First-principles data

rhombohedral ZrTi4N5 (zirconium titanium nitride) (space group R-3m, no. 166); WC; DOS near EF (about ±0.4 eV): 0.394 states/eV per atom
(100) rutile germanium(IV) oxide surface (space group P4_2/mnm, no. 136), 11.1 Å thick film; PBEsol; surface energy γ: 1.1 J m⁻²
trigonal zirconium disulphide (ZrS2) (space group P-3m1, no. 164), ultrathin sheet, thickness 1 layer; PBE+D3(BJ); ionization potential: 6.4 eV; vs experiment: ZrS2 (P-3m1): ionisation energy = 6.9 eV (single crystal, (001) face, photoemission threshold)
ZrSeTe, yttrium on the zirconium site (Y_Zr) in a sheet, dopant: Y, 14.3%; PBEsol; workfunction: 5.3 eV
CdGeAs2 (space group Amm2), In substituting for Ge (site 1 of 2), 25% In; PBE (remark: doubtful: the average over energy may be far from the value at the Fermi level itself, and can even change the other way); DOS near EF (about ±0.4 eV): 0.251 states/eV per atom
trigonal Zn2SeTe (space group P3m1, no. 156); TPSS (remark: doubtful: it includes the strain energy of another functional's geometry); E_f: -0.5 eV/atom
monoclinic Al5PAs4 (space group Cm, no. 8), neutral arsenic vacancy (V_As) (site 4 of 4), simulation box of 30 atoms; PBEsol; average outward displacement of the defect's nearest neighbors: -0.296 angstrom; maximum host-atom displacement Δr_max: 0.500 angstrom
Pb5SSe2Te2 (space group R3m), (11-20) surface, 4.4 Å film; vdW-DF-C09; ionization potential: 4.8 eV
orthorhombic Ti2NbMoSi8 (titanium niobium molybdenum silicide) (space group C222, no. 21); PET-OMat-S (machine-learned potential); bulk modulus: 165 GPa
rhombohedral nickelous oxide (NiO) (space group R-3m, no. 166), gold on the nickel site (Au_Ni), biaxial ε∥ = -3% on (0001), doping level 1/14; revPBE; net magnetic moment of the simulation cell (spin only): 1 Bohr magnetons; largest atomic spin magnetic moment: 1.330 Bohr magnetons
FeCo intermetallic, slab model of the (110) surface, thickness ~8 Å, Al replacing the outermost Co atoms; PBE; DOS near EF (about ±0.2 eV): 0.951 states/eV per atom; spin polarization around the Fermi energy: -55.30 %; largest atomic spin magnetic moment: 2.513 Bohr magnetons
2H-WTe2 (space group P63/mmc), sheet, 2 layers; HSE06; calculated minimum vertical band gap: 1.537 eV